First-principles data

| formula | symmetry | case | functional | average volume per atom [Å³/atom] | measured |
|---|---|---|---|---|---|
| OsNa2Se4 | P-62m, no. 189 | - | GGA-PBE | 22.3 | - |
| lithium indium oxide (LiInO2) | P-6m2, no. 187 | - | GGA-PBE | 12.7 | - |
| Al2GaP2As | Cm, no. 8 | - | GGA-PBE | 21.7 | - |
| NbTiGe2 | Cmmm, no. 65 | ε_biax = -1.5% in the (001) plane | LAK | 16.7 | - |
| AgInOS | R3m | - | MACE-MPA-0 (machine-learned potential) | 16.9 | - |
| PbPtMg2 | P63/mmc, no. 194 | - | WC | 20.8 | - |
| In3GaN4 | Pm | +1.5% biaxial strain in the (001) plane | CHGNet 0.3.0+D3(BJ) (machine-learned potential) | 14.7 | - |
| Ge8SSe7 | Cm | - | rev-vdW-DF2 | 23.3 | - |
| In8PAs7 | I-42m, no. 121 | ε_biax = +1.5% in the (110) plane | GGA-PBEsol | 28.4 | - |
| SnSi7C8 | P3m1, no. 156 | - | GGA-PBEsol | 11.0 | - |
| 3C-silicon carbide | - | - | AM05 | 10.4 | volume 10.35 Å³/atom (diffraction) |
| h-BN | P63/mmc | -1.6% uniaxial strain along [1-100] | rev-vdW-DF2 | 8.8 | unstrained BN (P63/mmc): volume 9.04 Å³/atom (diffraction) |